Calculated properties

1. Al₄InPAs₄ (Imm2, No. 44): r²SCAN length of lattice vector a 4.040 Å, lattice parameter b 4.040 Å, unit-cell edge length c 28.63 Å, density 3.933 g cm⁻³, average nearest-neighbor distance ⟨dNN⟩ 2.457 Å
2. Ir₂Au₃PtFe₂ (Pmmm, No. 47), under biaxial strain of +0.8% in the (010) plane: PBEsol length of lattice vector a 3.962 Å, lattice parameter b 3.891 Å, unit-cell edge length c 7.737 Å, density 17.85 g cm⁻³, average nearest-neighbor distance ⟨dNN⟩ 2.727 Å, shortest center-to-vertex distance in the Au coordination polyhedron 2.728 Å
3. Cu₂SrO₃ (Pmmn, No. 59): PBEsol length of lattice vector a 3.923 Å, lattice parameter b 11.42 Å, unit-cell edge length c 3.479 Å, density 5.599 g cm⁻³, average nearest-neighbor distance ⟨dNN⟩ 2.003 Å
4. V3Cr5 (P4/mmm): r²SCAN length of lattice vector a 2.868 Å, unit-cell edge length c 11.56 Å, density 7.206 g cm⁻³, average nearest-neighbor distance ⟨dNN⟩ 2.464 Å
5. Mn₄N (Pm-3m, No. 221): PBEsol (remark: doubtful) length of lattice vector a 3.689 Å, density 7.731 g cm⁻³, average nearest-neighbor distance ⟨dNN⟩ 1.997 Å; vs expt.: a = 3.865 Å (ε, cubic perovskite type), density = 6.789 g/cm³ (X-ray density)
6. C₆H₁₂N₂O₄ (P-1, No. 2), under 1 GPa: HSE06+D3 length of lattice vector a 4.928 Å, lattice parameter b 5.512 Å, unit-cell edge length c 7.114 Å, density 1.572 g cm⁻³, average nearest-neighbor distance ⟨dNN⟩ 1.113 Å, shortest center-to-vertex distance in the N coordination polyhedron 1.028 Å; vs expt.: C6H12N2O4 (P-1): a = 5.068, b = 5.592, c = 7.247 Å (single crystal, 120 K, single-crystal X-ray diffraction, on the paper's own axes)
7. C₁₀H₈N₂S₂ (P2₁/c, No. 14), under 2 GPa: HSE06+D3 length of lattice vector a 8.068 Å, lattice parameter b 6.307 Å, unit-cell edge length c 9.086 Å, density 1.722 g cm⁻³, average nearest-neighbor distance ⟨dNN⟩ 1.234 Å, shortest center-to-vertex distance in the S coordination polyhedron 1.714 Å
8. 2H-SnS₂ (P-3m1, No. 164): r²SCAN+D3(BJ) length of lattice vector a 3.658 Å, unit-cell edge length c 5.942 Å, density 4.409 g cm⁻³, average nearest-neighbor distance ⟨dNN⟩ 2.569 Å; vs expt.: a = 3.646, c = 5.893 Å (trigonal layered, single crystal, single-crystal XRD), density = 4.5 g/cm³ (hexagonal)
9. HgBrI (Cmc2₁, No. 36), under 4 GPa: HSE06+D3 length of lattice vector a 4.065 Å, lattice parameter b 7.044 Å, unit-cell edge length c 12.23 Å, density 7.727 g cm⁻³, average nearest-neighbor distance ⟨dNN⟩ 2.854 Å, shortest center-to-vertex distance in the I coordination polyhedron 2.917 Å
10. PtSn₂Se₆ (C2/m, No. 12), under biaxial strain of +2% in the (001) plane: r²SCAN+rVV10 length of lattice vector a 13.99 Å, lattice parameter b 3.875 Å, unit-cell edge length c 8.620 Å, density 6.622 g cm⁻³, average nearest-neighbor distance ⟨dNN⟩ 2.604 Å, shortest center-to-vertex distance in the Sn coordination polyhedron 2.702 Å
11. W₃MoNb₁₂ (I4/mmm, No. 139), under biaxial strain of +1% in the (001) plane: r²SCAN length of lattice vector a 9.322 Å, unit-cell edge length c 6.432 Å, density 10.47 g cm⁻³, average nearest-neighbor distance ⟨dNN⟩ 2.828 Å, shortest center-to-vertex distance in the Mo coordination polyhedron 2.827 Å, d_max from Mo to its first coordination shell 2.827 Å
12. KCsGe₂As₂ (P3m1, No. 156): r²SCAN length of lattice vector a 3.949 Å, unit-cell edge length c 13.00 Å, density 4.417 g cm⁻³, average nearest-neighbor distance ⟨dNN⟩ 2.858 Å
13. Ga₄Rh₂Mn (P4/mmm, No. 123): r²SCAN length of lattice vector a 4.234 Å, unit-cell edge length c 5.845 Å, density 8.550 g cm⁻³, average nearest-neighbor distance ⟨dNN⟩ 2.553 Å
14. GaAlSc₂N₄ (Pm, No. 6), under 10 GPa: PBEsol length of lattice vector a 6.111 Å, lattice parameter b 3.380 Å, unit-cell edge length c 8.703 Å, density 4.482 g cm⁻³, average nearest-neighbor distance ⟨dNN⟩ 1.934 Å, shortest center-to-vertex distance in the N coordination polyhedron 1.874 Å
15. C10HgMn2O10 (P-1): r²SCAN+rVV10 length of lattice vector a 6.092 Å, lattice parameter b 6.117 Å, unit-cell edge length c 9.242 Å, density 2.894 g cm⁻³, average nearest-neighbor distance ⟨dNN⟩ 1.267 Å, shortest center-to-vertex distance in the O coordination polyhedron 1.144 Å; vs expt.: a = 6.325 Å (single crystal, single-crystal X-ray diffraction, on the paper's own axes)
16. TiZrSe₂S₂ (P2/m, No. 10), under biaxial strain of +0.75% in the (100) plane: HSE06+D3 length of lattice vector a 6.087 Å, lattice parameter b 3.626 Å, unit-cell edge length c 6.267 Å, density 4.338 g cm⁻³, average nearest-neighbor distance ⟨dNN⟩ 2.497 Å, shortest center-to-vertex distance in the Se coordination polyhedron 2.564 Å